Calculated properties

Compound	Space group	System	Functional	Remark	Result	observed
MoW2Ta	C2/m	C2/m order with 44% unlike pairs	PET-OMat-S (machine-learned potential)	-	mean atomic volume 16.5 Å^3/atom	-
Mg11Co2	I-43m	-	AM05	doubtful	electronic density of states near the Fermi level (within about 0.4 eV) 0.542 states/eV per atom	-
Ni2PtFe	P-6m2	-1.2% uniaxial strain along [1-100]	PBE	-	net spin moment 1.07 μB/atom	-
quartz-type GaAsO4	-	+2% biaxial strain in the (0001) plane	PBE	-	lattice parameter a 5.217 angstrom; c lattice constant 11.53 angstrom; calculated density 3.824 g/cm³; average nearest-neighbor distance 1.741 angstrom; minimum first-shell coordination distance d_min of O 1.716 angstrom; first-shell O bond distance (max.) 1.861 angstrom	unstrained GaAsO4 (P3121): a = 4.986, c = 11.375 Å (173 K, diffraction); unstrained GaAsO4 (hexagonal, P3121): density = 4.2 g/cm³ (calculated from X-ray cell)
AgAu7Ni5Sb3	Amm2	-	MACE-MPA-0 (machine-learned potential)	-	mean atomic volume 17.2 Å^3/atom	-
Mo3ZrN4	P2/m	-	BLYP	-	lowest optical phonon frequency at Γ (imaginary shown as negative) -151.3 cm^-1	-
GeSi11	Cm	-	Tersoff (force field)	-	lowest optical phonon frequency at Γ (imaginary shown as negative) 132.9 cm^-1	-
Ni2KSe2	I4/mmm	+2.4% biaxial strain in the (001) plane	PET-OMat-S (machine-learned potential)	-	E_strained − E_unstrained 2.075 meV/atom; mean in-plane stress σ_∥ (positive = tensile) 0.725 GPa	-
Nb2CrTiN4	P3m1	at 2.5 GPa	WC	-	electronic density of states near the Fermi level (within about 0.2 eV) 0.437 states/eV per atom; spin polarization near the Fermi level -2.52 %; maximum local spin moment 1.528 μB	-
BaCaTi2O6	P4/mmm	-	PET-OMAD-S (machine-learned potential)	-	mean atomic volume 11.9 Å^3/atom	-
AlZnC	F-43m	-	optB88-vdW	-	density of states at the Fermi energy 0.551 states/eV per atom; Fermi-surface average of v_F 6.962 10⁵ m/s	-
CsCl-type LaHg	Pm-3m	+3% biaxial strain in the (001) plane	CHGNet 0.3.0 (machine-learned potential)	without LO-TO splitting	highest Γ-point phonon frequency 60 cm^-1	-
wurtzite BN	-	-1.6% biaxial strain in the (11-20) plane	PBEsol	-	strain perpendicular to the (11-20) plane 0.373 %	-
NbTa2CN2	Cm	-	PET-OMat-S (machine-learned potential)	-	mean atomic volume 11.8 Å^3/atom	-
AlScO3	R32	+1.5% biaxial strain in the (11-20) plane	PBEsol	-	E_strained − E_unstrained 4.782 meV/atom; mean in-plane stress σ_∥ (positive = tensile) 5.165 GPa	-
AlInN2	P3m1	-	PET-OMat-S+D3(BJ) (machine-learned potential)	-	mean atomic volume 13.0 Å^3/atom	-
Al2LuLaO6	I-42m	-	SevenNet-l3i5 (machine-learned potential)	-	formation energy from the elements -3.28 eV/atom	-
NbVSi4	C2/m	-	SevenNet-0 (machine-learned potential)	-	lowest optical phonon frequency at Γ (imaginary shown as negative) 133.8 cm^-1	-
In2AlSbAs2	I-4m2	-2% biaxial strain in the (001) plane	PET-OMat-S (machine-learned potential)	-	lowest optical phonon frequency at Γ (imaginary shown as negative) 40.23 cm^-1	-
MoNbSe3S	P3m1	-1.5% biaxial strain in the (0001) plane	rev-vdW-DF2	-	density of states at the Fermi energy 0.508 states/eV per atom; E_strained − E_unstrained 6.198 meV/atom; mean in-plane stress σ_∥ (positive = tensile) -3.264 GPa	-
BAl3As4	Amm2	-	PBEsol	-	mean atomic volume 20.5 Å^3/atom	-
BiSBr	-	free-standing 2D crystal	PW91	-	ionization potential (IP) 6.82 eV	-
NbSbO5	Cc	-	MACE-MPA-0 (machine-learned potential)	-	bulk modulus 113 GPa	-
ReMo	R-3m	-	PBE	-	mean atomic volume 15.4 Å^3/atom	-
CsTaS3	P63mc	-	r2SCAN	-	formation energy from the elements -1.36 eV/atom	-
Bi2Sb2S3Se3	R3m	+1.5% uniaxial strain along [1-100], other dimensions held	r²SCAN+D3(BJ)	-	m_e* 0.21 mₑ	-
NbTiZrN3	I4mm	+1% biaxial strain in the (001) plane	PET-OMat-S (machine-learned potential)	-	mean atomic volume 11.2 Å^3/atom	-
fcc Fe	-	-	PET-OMat-S (machine-learned potential)	not the ground state	shear modulus (VRH average) 99.41 GPa; isotropic Young's modulus in the Voigt–Reuss–Hill (VRH) scheme 227.2 GPa; elastic stiffness constant C11 165.6 GPa; elastic stiffness constant C12 76.26 GPa; elastic stiffness constant C44 168.4 GPa	Young's modulus = 120 GPa (austenite (fcc), 1185 K, dynamic technique), C11 = 154 GPa (fcc, 1428 K), C12 = 122 GPa (fcc, 1428 K), C44 = 77 GPa (γ (fcc), single crystal, 1428 K, adiabatic, approximate); Fe (Im-3m): shear modulus = 81.6 GPa (293 K)
rock salt MnO	-	-	MACE-MPA-0 (machine-learned potential)	not the ground state	shear modulus (VRH average) 65.48 GPa; isotropic Young's modulus in the Voigt–Reuss–Hill (VRH) scheme 175.2 GPa; elastic stiffness constant C11 236.7 GPa; elastic stiffness constant C12 151.3 GPa; elastic stiffness constant C44 87.26 GPa; ν_VRH 0.338	shear modulus = 68.7 GPa (manganosite, single crystal, 298 K, Hill average from single-crystal moduli), Young's modulus = 173 GPa (cubic, 293 K, polycrystal average from single-crystal data), C11 = 223 GPa, C12 = 120 GPa (rocksalt, 298 K), C44 = 79 GPa (rocksalt, 298 K), Poisson's ratio = 0.313 (cubic, polycrystal, 293 K)
Cd4Se3Te	P3m1	+3% uniaxial strain along [0001], other dimensions held	r2SCAN	-	average nearest-neighbor distance 2.712 angstrom; minimum first-shell coordination distance d_min of Se 2.691 angstrom; first-shell Se bond distance (max.) 2.703 angstrom	-
Al3Sc4N7	C2/m	-	PET-OMat-S (machine-learned potential)	-	shear modulus (VRH average) 150.2 GPa; isotropic Young's modulus in the Voigt–Reuss–Hill (VRH) scheme 362.6 GPa; ν_VRH 0.207; longitudinal sound velocity v_l (polycrystalline) 9.917 km s⁻¹; transverse acoustic velocity v_T in polycrystalline form 6.030 km s⁻¹; θ_D^el 911.6 K	-
SnNiCu2	Pm	-0.5% uniaxial strain along [100]	MACE-MPA-0 (machine-learned potential)	-	E_strained − E_unstrained 0.124 meV/atom; uniaxial stress (+ tensile, − compressive) -0.575 GPa	-